We ran r2SCAN+SOC on ErAlSi2 (P-3m1) and found that its calculated band gap Eg is 0.0 eV.
We ran GW (G0W0@r2SCAN) on Hf2Te3OCl4 (Cm) and found that its calculated band gap Eg is 2.4 eV.
When intermetallic WCo7 (Fm-3m) (ε_biax = -1% in the (001) plane) is calculated with DFT-r2SCAN, the calculated band gap Eg is 0.0 eV.
We ran DFT-HSE06 on Pt2Ge2TeSe (P21) (ε_[010] = +2%, uniaxial) and found that its calculated band gap Eg is 0.5 eV.
When the yttrium lutetium aluminum oxide YLuAl2O6 (P-3m1) (fixed YLuSc2O6 cell) is calculated with DFT (LDA), the calculated band gap Eg is 2.6 eV.
When the strontium carbide Sr3C (Cmme) (at 1 GPa) is calculated with DFT-r2SCAN, the calculated band gap Eg is 0.0 eV.
We ran DFT-HSE06 on PbFCl-type lanthanum fluorosulfide and found that its calculated band gap Eg is 2.3 eV. As measured, LaSF (P4/nmm) has a band gap of 2.71 eV (powder, diffuse reflectance).
When Au4Sc4TeSe7 (Pm) (fixed Au4In4TeSe7 cell) is calculated with DFT-PBEsol (remark: doubtful: a control may not isolate what it is meant to, or may not be quite as described), the calculated band gap Eg is 1.1 eV.
We ran DSH on selenium dioxide (Pmc21) (ε_biax = -2% in the (010) plane) and found that its calculated band gap Eg is 6.6 eV.
When the cadmium lead zinc selenide CdPb3Zn4Se8 (P3m1) is calculated with r2SCAN+rVV10, the calculated band gap Eg is 0.2 eV.
When intermetallic CePt2Zn3 (P6/mmm) is calculated with rMS-RPBEl, the calculated band gap Eg is 0.0 eV.
We ran DFT-HSE06 on the ruthenium cadmium phosphide Ru6Cd5P (Immm) (at 5 GPa) and found that its calculated band gap Eg is 0.0 eV.
When Cu6SnMoS8 (F-43m) is calculated with DFT-HSE06, the calculated band gap Eg is 1.8 eV.
We ran CAM-B3LYP on Cs2Ba2STe2 (C2/m) (fixed Cs2Pb2STe2 cell) and found that its calculated band gap Eg is 5.4 eV.
When intermetallic Sc3Ni2Hg (P4/mmm) is calculated with DFT-HSE06, the calculated band gap Eg is 0.0 eV.
When full-Heusler FeCo2Ga (ε_biax = +1.6% in the (001) plane) is calculated with r2SCAN+rVV10, the calculated band gap Eg is 0.0 eV. Measurements on unstrained FeCo2Ga (Fm-3m) find a band gap of 0 eV (metallic, no gap).
We ran DD-RSH-CAM on 36H-silicon carbide (under +2.25% shear between [0001] and [11-20]) and found that its calculated band gap Eg is 2.8 eV. Experimentally, unstrained SiC (6-layer polytype, P63mc) has a band gap of 3.02 eV (an indirect gap, less the exciton's binding energy, at 4.2 K, by photoluminescence).
We ran SCAN+rVV10 on intermetallic NbNi2Al5 (I4/mmm) and found that its calculated band gap Eg is 0.0 eV.
We ran TPSS on Ga3Al2P4As (R3m) (ε_biax = +0.5% in the (0001) plane) and found that its calculated band gap Eg is 1.3 eV.
We ran BEEF-vdW on CsCoC4O4 (I-4) and found that its calculated band gap Eg is 3.8 eV.
We ran DFT-r2SCAN on InB4N5 (I-4) and found that its calculated band gap Eg is 4.9 eV.
When Pb2STe (Cm) is calculated with DFT-HSE06, the calculated band gap Eg is 1.1 eV.
When AgScInAl (Pmmm) (on the lattice of MgScInAl) is calculated with SCAN+rVV10, the calculated band gap Eg is 0.0 eV.
When the magnesium cobalt nickel oxide MgCoNi3O8 (R-3m) (ε_biax = -3% in the (11-20) plane) is calculated with DFT-r2SCAN, the calculated band gap Eg is 0.0 eV.